Al3AsSb2 in P3m1, point defect Ge(Sb) (site 3 of 4), 1 in 12 by PBEsol → lattice constant a 4.203 Å, lattice constant c 20.97 Å, mean distance from the doped site to its 4 nearest neighbours 2.450 Å, change in volume per atom -1.396 %
Mg2Ag in I4/mmm, (001) surface, 20.2 Å film by PBEsol → surface energy 0.79 J/m2
AlB8GaLu2 in Amm2, point defect Ga(B)^{0} (site 2 of 5), 24-atom cell, from the pure elements by r2SCAN → formation energy 3.95 eV
Br4Cs2Zn in Pnma by PBE → lattice constant a 10.46 Å, lattice constant b 7.879 Å, lattice constant c 14.03 Å [observed: a = 10.196, b = 7.77, c = 13.517 Å (diffraction, on the paper's own axes)]
As2Ga3N in Cmc21 by PET-MAD-S 1.6 (machine-learned potential) → formation energy -0.36 eV/atom
PbS in I4/mmm, neutral S vacancy, under +2.25% of biaxial strain in the (001) plane, 32-atom cell, Pb-rich by optB86b-vdW (remark: doubtful: it includes the strain energy of another functional's geometry) → formation energy 1.25 eV
NaCl-type InTe (110) surface, 17.4 Å film by MACE-MPA-0 (machine-learned potential) → surface energy 0.20 J/m2
C2SbV in R3m, 2D slab, 2 layers by PBE+D3(BJ) → mean distance to the nearest neighbour 2.000 Å, height between the outermost atoms 10.33 Å, mean spacing of the layers 6.908 Å
ordered ZnS0.5Te0.5 (11-20) surface in R3m, 6.1 Å film by HSE06@PBE → electron affinity 3.49 eV
InAlPSb in P-4m2, S substituting for P (next to 4 Al), 1 in 8 by SevenNet-0 (machine-learned potential) → substitution energy -0.59 eV
MoSe3 in P4/ncc by GFN1-xTB (tight binding) → volume 26.7 Å³/atom
S2Sn (001) surface in Fd-3m, 10.3 Å film by PBEsol → ionization potential 5.99 eV [observed: S2Sn (2H polytype, hexagonal layered, P-3m1): ionisation energy = 6.44 eV (single crystal, (001) face, 300 K, XPS valence band and secondary electron cut-off)]
NbP in I41md, (110) surface, 4.7 Å film by r2SCAN → work function 4.61 eV
α-O3Ti2 by WC → volume 10.2 Å³/atom [observed: volume = 10.53 Å³/atom (diffraction)]
AlAs3Ga3InP2 in Cm by LDA (remark: doubtful: it includes the strain energy of another functional's geometry) → formation energy -0.34 eV/atom
AlGa2InO6 in R3 by LDA (remark: doubtful: it includes the strain energy of another functional's geometry) → formation energy -2.36 eV/atom